SbCl<sub>3</sub>F<sub>6</sub> [P-1, triclinic] by r2SCAN+D4 → formation energy -1.6 eV/atom
TiTaP [Pnma, orthorhombic] by DFT (PBE) → volume 16 Å3/atom
Cs<sub>7</sub>Ni<sub>2</sub>Cl<sub>11</sub> [C2/m, monoclinic] by r2SCAN+U → net magnetic moment μ 0.0 Bohr magnetons per atom
Li4Ni2GaGe2 [P3m1] by r2SCAN meta-GGA → calculated density 5.31 g/cm^3, energy relative to competing phases 42 meV per atom, cohesive energy (E<sub>coh</sub>) 3.27 eV/atom, D(E<sub>F</sub>) 0.31 per eV per atom
Rb<sub>2</sub>Mo<sub>2</sub>OBr<sub>6</sub> [I4/mmm, tetragonal] by r2SCAN+U+rVV10 → formation energy -1.3 eV/atom
NaLi<sub>2</sub>AuO<sub>2</sub> [Pnnm, orthorhombic] by r2SCANh → volume 12 Å3/atom
hcp PtH by r2SCAN meta-GGA → volume 9 Å3/atom
Sb2O3 [Iba2] by r2SCAN+D4 → formation energy -1.4 eV/atom [experiment: Sb4O6 (senarmontite, cubic, Fd-3m): formation enthalpy = -336.8 kcal/mol]
Eu<sub>2</sub>MgH<sub>6</sub> [P-3m1, trigonal] by r2SCAN+U, with Eu²⁺ and U = 5 eV → energy position of the first unoccupied 4f state from r²SCAN+U 9.3 eV, position of the highest occupied 4f level (r2SCAN+U) -1.0 eV
Na<sub>2</sub>Ba<sub>2</sub>B<sub>10</sub>O<sub>17</sub>(OH)<sub>2</sub> [C2, monoclinic] by r2SCAN meta-GGA → volume 10 Å3/atom [experiment: volume = 10.20 Å³/atom (diffraction)]
alpha-HfNI by r2SCAN+D4 → net magnetic moment μ 0.0 Bohr magnetons per atom
Li<sub>2</sub>MnNi<sub>4</sub>In<sub>3</sub> [R3m, rhombohedral] by r2SCAN meta-GGA → volume 14 Å3/atom